DFT-PBEsol run on half-Heusler NiZnSb, +1.5% uniaxial deformation along [111] finished: mean atomic volume = 16.7 Å³ per atom
GFN1-xTB (tight binding) run on Sn3Ge4Si5 (space group P3m1, no. 156), under biaxial strain of -1.5% in the (0001) plane finished: mean atomic volume = 24.8 Å³ per atom
DFT-PBEsol run on Ta3VO10 (space group Pm, no. 6), P = 5 GPa finished: mean atomic volume = 13.0 Å³ per atom
DFT-PBE run on AgNiAsBr (space group R3m), at 4.5 GPa finished: mean atomic volume = 18.9 Å³ per atom
DFT-PBEsol run on Zr2CN (space group R-3m, no. 166) finished: mean atomic volume = 12.3 Å³ per atom
MACE-MPA-0 (machine-learned potential) run on Hg2Ta2O7 (space group Fd-3m) finished: mean atomic volume = 13.6 Å³ per atom
DFT (LDA) run on rock-salt LiCl (space group Fm-3m), at 3 GPa finished: mean atomic volume = 14.3 Å³ per atom; vs expt.: LiCl (Fm-3m) at ambient pressure: volume = 17.00 Å³/atom (diffraction)
DFT-PBE run on CoNi3Si8 (space group Pm-3m, no. 221), under biaxial strain of -0.5% in the (001) plane finished: mean atomic volume = 13.1 Å³ per atom
DFT-PBE run on Cu2As2O7 (space group C2), +2% biaxial strain in the (100) plane (remark: not the ground state) finished: mean atomic volume = 13.7 Å³ per atom; vs expt.: unstrained Cu2As2O7 (C2/c): volume = 12.40 Å³/atom (293 K, diffraction)
MACE-MPA-0 (machine-learned potential) run on Zr2GeSiO8 (space group I-4, no. 82) finished: mean atomic volume = 10.6 Å³ per atom
DFT-PBEsol run on Hf5C2N3 (space group I4/mmm) finished: mean atomic volume = 11.7 Å³ per atom
PET-OMAD-S (machine-learned potential) run on Pb2SeTe (space group R-3m) finished: mean atomic volume = 30.9 Å³ per atom
Tersoff (force field) run on 19H-SiC (space group P3m1), +1.5% biaxial strain in the (0001) plane finished: mean atomic volume = 10.6 Å³ per atom; vs expt.: unstrained SiC (P3m1): volume = 10.34 Å³/atom (diffraction)
DFT-PBE run on Sc3AlO6 (space group Cm, no. 8) finished: mean atomic volume = 11.6 Å³ per atom
DFT-PBE run on Li2ZrWO6 (space group R3, no. 146) finished: mean atomic volume = 11.1 Å³ per atom
CHGNet 0.3.0 (machine-learned potential) run on Ga2Al2P3As (space group Amm2, no. 38), +1.2% uniaxial deformation along [010] finished: mean atomic volume = 21.5 Å³ per atom